compound	symmetry	system	functional	remark	result	expt.
Bi$_{3}$Pb	Cm	-	PBE	-	average Pb-site bond length (3 nearest neighbors) 3.162 Å	-
CdSc2O4	I-4	-	SevenNet-l3i5 (machine-learned potential)	-	elastic stiffness constant C$_{44}$ 26.78 GPa; VRH Poisson's ratio 0.378	-
CaF2-type cobalt disilicide	-	+1.6% biaxial strain parallel to (110), zero out-of-plane strain	PET-MAD-S 1.6 (machine-learned potential)	-	E$_{strain}$ 7.043 meV per atom; average in-plane stress (tensile positive) 5.479 GPa	-
NbWS$_{2}$Se$_{2}$	P$\bar{6}$m2	at p = 1 GPa	PBE+D3(BJ)	-	volumetric change -1.828 %	-
Ge$_{4}$S$_{2}$SeTe	Pm	-	PBE0@PBE	-	calculated VBM–CBM gap 1.5 eV	-
WMoSe4	Pmma	+0.5% biaxial strain in the (001) plane	PBE	-	calculated VBM–CBM gap 0.8 eV	Mo0.5W0.5Se2 (monolayer, P63/mmc): optical gap = 1.63 eV (monolayer, 12 K, photoluminescence)
Ga$_{2}$TeSe	-	two-dimensional structure	PBE	-	lowest optical phonon frequency at Γ (imaginary shown as negative) 50.04 cm-1	-
B2 tin telluride	-	-	AM05	doubtful: it includes the strain energy of another functional's geometry	energy relative to the rock-salt phase 204.4 meV per atom	-
Cu$_{2}$NiSn	Pmmn	(001) plane strained biaxially by +1.5%	PBEsol	-	largest Ni–ligand distance in the first coordination shell 2.761 Å; (001) out-of-plane strain -1.626 %	-
RbLiNb$_{2}$S$_{6}$	R32	-	PBEsol	-	D$_{calc}$ 3.757 g/cm3; average distance from each atom to its closest neighbor 2.486 Å; a 6.618 Å; unit cell dimension c 16.45 Å; average Rb-site bond length (3 nearest neighbors) 3.052 Å	-
InGa$_{2}$Al$_{3}$Sb$_{6}$	Pm	-	MACE-MPA-0 (machine-learned potential)	-	G$_{VRH}$ 23.70 GPa; VRH-averaged elastic modulus E 61.21 GPa; VRH Poisson's ratio 0.292; Vickers hardness H$_{V}$ from an empirical formula 3.578 GPa; polycrystalline longitudinal elastic wave velocity v$_{l}$ 4.103 km/s; transverse elastic wave velocity in the polycrystal 2.226 km/s	-
WMoO6	Fm-3m	+1% uniaxial strain along [111]	PET-OMat-S (machine-learned potential)	-	E$_{strain}$ 0.828 meV per atom; axial stress under uniaxial loading (tensile positive) 1.868 GPa	-